Computed values

crystal & symmetry & system & theory & remark & volume [Å³ per atom] & lab value \\
\hline
GePdNi2Si2 & P4mm & - & rMS-RPBEl & - & 13.4 & - \\
4H-ZnS & No. 186 & +3.6% biaxial strain in the (0001) plane & LDA & - & 20.0 & unstrained ZnS (4-layer polytype, P63mc): volume = 19.81 Å³/atom (diffraction) \\
Sn$_3$CSi$_2$ & No. 44 & - & SG4 & doubtful: it relaxed to a cell whose proportions differ from the given one's by over 8% & 21.5 & - \\
ordered Ta$_{0.25}$Nb$_{0.75}$C & No. 221 & - & r2SCAN-L & - & 11.3 & - \\
SnPbTe$_2$ & No. 160 & +1.2% uniaxial strain along [1-100] & r2SCAN & - & 35.5 & - \\
Ti3Se & R-3c & - & LDA & - & 17.6 & - \\
Ga$_2$In$_3$P$_2$Sb$_3$ & No. 5 & - & r2SCAN & - & 28.6 & - \\
BiScBa$_2$O$_6$ & No. 148 & -1% biaxial strain in the (0001) plane & PBEsol & - & 14.3 & - \\
La2W4SiGe3C2 & I4mm & -1.6% uniaxial strain along [110] & HSE06 & - & 16.5 & - \\
WPbF$_6$ & No. 225 & - & PET-MAD-S 1.6 (machine-learned potential) & - & 21.8 & - \\
ZrYB$_4$ & No. 191 & 2 + 2 superlattice & HSE12s & - & 11.0 & - \\
Ga$_2$MnV & No. 216 & - & HISS & doubtful: a missing or small moment may come from starting with too little spin, or none & 12.4 & - \\
TaTi$_2$B$_6$ & No. 191 & - & r2SCAN & - & 8.7 & - \\
AlB$_4$N$_5$ & No. 82 & at 2 GPa & BEEF-vdW & - & 6.7 & - \\
CoRhMo$_2$ & No. 47 & +2.4% uniaxial strain along [001] & PBEsol & - & 13.6 & - \\
Al$_2$SSe$_2$ & No. 8 & - & PBEsol & - & 23.4 & - \\